Calculated properties

formula  symmetry  case  theory  result  experiment
NbMnP₂  P-3m1  at 1.5 GPa  PBE  density of states N(E) averaged over approximately EF ± 0.2 eV 0.570 states/eV per atom; average Fermi velocity 3.092 10⁵ m/s; spin polarization near the Fermi level -10.56 %; highest spin moment of any atom 2.004 μ_B  -
PbHgF₆  P4/mmm  -  PBE+D3(BJ)  density of states N(E) averaged over approximately EF ± 0.2 eV 0.134 states/eV per atom  -
Ni₃Pt  Pm-3m  at the lattice parameters of MnNi₃  LDA  density of states N(E) averaged over approximately EF ± 0.2 eV 1.618 states/eV per atom; spin polarization near the Fermi level -41.62 %; highest spin moment of any atom 0.468 μ_B  -
AuCu3-type YIn3  Pm-3m  -  optB88-vdW  density of states N(E) averaged over approximately EF ± 0.2 eV 0.441 states/eV per atom; average Fermi velocity 7.496 10⁵ m/s; Voigt–Reuss–Hill shear modulus 23.70 GPa; isotropic Young's modulus in the Voigt–Reuss–Hill (VRH) scheme 62.19 GPa; elastic stiffness constant C11 84.55 GPa; elastic stiffness constant C12 40.52 GPa  -
Rh  Fm-3m  -  LAK  density of states N(E) averaged over approximately EF ± 0.2 eV 1.372 states/eV per atom; average Fermi velocity 5.860 10⁵ m/s; Voigt–Reuss–Hill shear modulus 140.4 GPa; isotropic Young's modulus in the Voigt–Reuss–Hill (VRH) scheme 351.2 GPa; elastic stiffness constant C11 362.8 GPa; elastic stiffness constant C12 170.1 GPa  shear modulus 153 GPa, Young's modulus 386 GPa (293 K, 99% purity), C11 412.6 GPa (single crystal, 300 K), C12 193.5 GPa (single crystal, 300 K)
RuNiSi4  R-3m  -  r²SCAN  density of states N(E) averaged over approximately EF ± 0.2 eV 0.322 states/eV per atom  -
Co2Ni2GeSi3  Pm  -0.5% biaxial strain in the (001) plane  optB86b-vdW  density of states N(E) averaged over approximately EF ± 0.2 eV 0.370 states/eV per atom; E_strained − E_unstrained 0.609 meV/atom; mean in-plane normal stress in the tension-positive convention -1.531 GPa  -
TiSe₂  -  free-standing 2D crystal  PBEsol  density of states N(E) averaged over approximately EF ± 0.2 eV 0.306 states/eV per atom; average in-plane Young's modulus of the sheet 61.59 N/m  -
MoSiC₂  P-4m2  -  PBE  density of states N(E) averaged over approximately EF ± 0.2 eV 0.697 states/eV per atom; average Fermi velocity 3.728 10⁵ m/s  -
Mo₃Hf₂C₅  R-3m  (0001)-plane biaxial strain: +2%  PBEsol  density of states N(E) averaged over approximately EF ± 0.2 eV 0.467 states/eV per atom; E_strained − E_unstrained 13.29 meV/atom; mean in-plane normal stress in the tension-positive convention 5.515 GPa  -
Te  Pm-3m  (001)-plane biaxial strain: +2%  LDA  density of states N(E) averaged over approximately EF ± 0.2 eV 0.573 states/eV per atom; average Fermi velocity 15.19 10⁵ m/s; mean in-plane normal stress in the tension-positive convention 2.412 GPa  -
ZrCuN₂  R-3m  -  PBE  density of states N(E) averaged over approximately EF ± 0.2 eV 0.791 states/eV per atom; average Fermi velocity 2.766 10⁵ m/s; spin polarization near the Fermi level -39.29 %; highest spin moment of any atom 0.305 μ_B  -
NiPt₂CoSi₄  Pm  -  WC  density of states N(E) averaged over approximately EF ± 0.2 eV 0.298 states/eV per atom  -
Zr₂Hf₂N₃  R3m  (10-10)-plane biaxial strain: -0.75%  AM05  density of states N(E) averaged over approximately EF ± 0.2 eV 0.576 states/eV per atom  -
MnTe  P6₃/mmc  -  WC  density of states N(E) averaged over approximately EF ± 0.2 eV 1.138 states/eV per atom; average Fermi velocity 2.409 10⁵ m/s; spin polarization near the Fermi level -38.22 %; highest spin moment of any atom 1.903 μ_B  MnTe (NiAs type, P63/mmc): ordered moment 5 μB (for Mn)
Co₂Si  P6₃/mmc  -  AM05  density of states N(E) averaged over approximately EF ± 0.2 eV 0.916 states/eV per atom  -